{"formula": "Fe5CuSe6", "sg": "R-3", "xc": "MACE-MPA-0 (machine-learned potential)", "cell volume per atom [Å³ per atom]": 16}
{"formula": "TaW3S8", "sg": "P-6m2", "xc": "GFN1-xTB (tight binding)", "DOS within ~0.4 eV of E_F [states/eV per atom]": 0.255, "modulus of rigidity (Hill average) [GPa]": 30.00, "E_VRH [GPa]": 77.52, "C11 [GPa]": 190.8, "C12 [GPa]": 42.81, "C13 [GPa]": 14.31}
{"formula": "NiAs-type AlP", "sg": "P63/mmc", "xc": "DFT (LDA)", "DOS within ~0.2 eV of E_F [states/eV per atom]": 0.168, "average Fermi velocity [10⁵ m/s]": 5.916}
{"formula": "AlGaAs2", "sg": "P-4m2", "case": "+1.6% biaxial strain in (001), no Poisson relaxation", "xc": "DFT-PBEsol", "remark": "doubtful", "average ε_∞": 12.41, "orientationally averaged refractive index in the long-wavelength limit": 3.522}
{"formula": "CoMg2", "sg": "P-3m1", "case": "constrained to the CoAl2 lattice", "xc": "DFT-PBE", "mean nearest-neighbour distance [Å]": 2.469, "⟨d⟩ from the Mg site to its 3 NNs [Å]": 2.469}
{"formula": "MgZnO2", "sg": "R3m", "case": "+2.4% biaxial strain in the (0001) plane, other dimensions held", "xc": "DFT-PBEsol", "remark": "without LO-TO splitting", "highest-frequency Γ mode without LO–TO splitting [1/cm]": 581}
{"formula": "MgZn3O4", "sg": "Pmc21", "case": "ordered Pmc21 structure with 33% unlike-atom pairs", "xc": "DFT-PBE", "formation energy from the elements [eV per atom]": -1.7}
{"formula": "BAlN2", "sg": "P3m1", "xc": "revPBE", "computed E_gap [eV]": 4.2}
{"formula": "Sr2MnReSb4", "sg": "I-4m2", "xc": "DFT (LDA)", "formation energy from the elements [eV per atom]": -0.3}
{"formula": "HfV3O8", "sg": "Pmmm", "case": "+4.5% biaxial strain in the (001) plane, other dimensions held", "xc": "DFT-PBEsol", "remark": "doubtful", "DOS within ~0.4 eV of E_F [states/eV per atom]": 0.593, "spin polarization near the Fermi level [%]": 98.60, "energy difference ΔE with respect to the unstrained lattice [meV/atom]": 71.11}
{"formula": "Ag2Cu2OS", "sg": "Cmm2", "case": "[100] axis strained by -3%, remaining dimensions unchanged", "xc": "SevenNet-l3i5 (machine-learned potential)", "remark": "doubtful: it relaxed to a cell whose proportions differ from the given one's by over 8%", "energy difference ΔE with respect to the unstrained lattice [meV/atom]": 2.870, "σ_uniaxial (tensile > 0) [GPa]": -1.758}
{"formula": "BiSbSe3", "sg": "R3m", "xc": "MACE-MPA-0+D3(BJ) (machine-learned potential)", "formation energy from the elements [eV per atom]": -0.4}
{"formula": "Mo4S3Se4Te", "sg": "Cm", "xc": "LAK", "remark": "doubtful: it includes the strain energy of another functional's geometry", "formation energy from the elements [eV per atom]": -0.7}
{"formula": "MnP-type palladium monogermanide", "xc": "DFT-PBEsol", "ρ_calc [g/cm^3]": 9.396, "mean nearest-neighbour distance [Å]": 2.484, "a [Å]": 5.716, "unit-cell parameter b [Å]": 3.569, "lattice parameter c [Å]": 6.205, "⟨d⟩ from the Pd site to its 10 NNs [Å]": 2.720, "experimental value": "a = 5.8, b = 3.5 Å (powder, X-ray diffraction, on the paper's own axes)"}
{"formula": "GaAl3O6", "sg": "R-3", "xc": "MACE-MPA-0+D3(BJ) (machine-learned potential)", "cell volume per atom [Å³ per atom]": 9}
{"formula": "ScAg2", "sg": "I4/mmm", "case": "constrained to the ScCu2 lattice", "xc": "DFT-PBEsol", "mean nearest-neighbour distance [Å]": 2.680, "⟨d⟩ from the Ag site to its 14 NNs [Å]": 2.855}
{"formula": "cubic perovskite CaMoO3", "case": "under 12 GPa pressure", "xc": "DFT-PBEsol", "remark": "without LO-TO splitting", "highest-frequency Γ mode without LO–TO splitting [1/cm]": 797}
{"formula": "PtSSe", "case": "free-standing 2D crystal, in-plane strain: -1.5%, biaxial", "xc": "BLYP", "ionisation energy [eV]": 5.7}
{"formula": "GeBiSbSe4", "case": "sheet", "xc": "HSE06@PBE", "computed E_gap [eV]": 1.2}
{"formula": "C11b tungsten disilicide", "case": "+2.4% [110] uniaxial strain", "xc": "revPBE", "frequency of the lowest Γ-point optical mode (negative values denote imaginary frequencies) [1/cm]": 214.6}
{"formula": "PdNiGe2", "sg": "Pmn21", "case": "(001)-plane biaxial strain: +1.2%", "xc": "SevenNet-0 (machine-learned potential)", "energy difference ΔE with respect to the unstrained lattice [meV/atom]": 1.195, "mean in-plane stress (negative in compression) [GPa]": 1.052}
{"formula": "Rb2AuGaH6", "sg": "Fm-3m", "xc": "PET-MAD-S 1.6 (machine-learned potential)", "cell volume per atom [Å³ per atom]": 13}
{"formula": "Ge5Si9", "sg": "C2", "case": "-0.8% biaxial strain in the (001) plane", "xc": "HSE06@PBE", "computed E_g^dir [eV]": 1.492}
{"formula": "SnSi5", "sg": "P3m1", "xc": "DFT-r2SCAN", "remark": "doubtful: the gap is so narrow that the bands may be inverted", "hole effective mass (harmonic mean over directions) [m_e]": 0.191}
{"formula": "Pb2SeTe", "sg": "P4mm", "case": "-0.5% [001] uniaxial strain", "xc": "MACE-MPA-0 (machine-learned potential)", "cell volume per atom [Å³ per atom]": 33}
{"formula": "ZrGe2SiO8", "sg": "Amm2", "xc": "DFT-PBEsol", "remark": "doubtful: it includes the strain energy of another functional's geometry", "energy relative to the Pmmm ordering [meV/atom]": -22.41}
{"formula": "Sr2NiTeO6", "sg": "P4/mcc", "xc": "DFT-HSE06", "remark": "not the ground state", "maximum site-projected spin moment [Bohr magnetons]": 1.708}
{"formula": "CdMnTe2", "sg": "P4/mmm", "xc": "DFT (LDA)", "remark": "not the ground state", "cell volume per atom [Å³ per atom]": 25}
{"formula": "Pb3SiO", "sg": "Pm-3m", "xc": "DFT-r2SCAN", "cell volume per atom [Å³ per atom]": 24}
{"formula": "ZrSi5C6", "sg": "P3m1", "case": "on the lattice of TiSi5C6", "xc": "DFT-PBEsol", "mean nearest-neighbour distance [Å]": 1.878, "⟨d⟩ from the Zr site to its 4 NNs [Å]": 2.083}
{"formula": "rock-salt ZrN", "sg": "Fm-3m", "case": "-1.6% uniaxial strain along [001]", "xc": "rSCAN", "DOS within ~0.2 eV of E_F [states/eV per atom]": 0.314, "average Fermi velocity [10⁵ m/s]": 10.60, "energy difference ΔE with respect to the unstrained lattice [meV/atom]": 5.435, "σ_uniaxial (tensile > 0) [GPa]": -8.943}
{"formula": "Nb2WMo2", "sg": "I4/mmm", "case": "-4.5% [100] uniaxial strain", "xc": "LAK", "DOS within ~0.2 eV of E_F [states/eV per atom]": 0.522}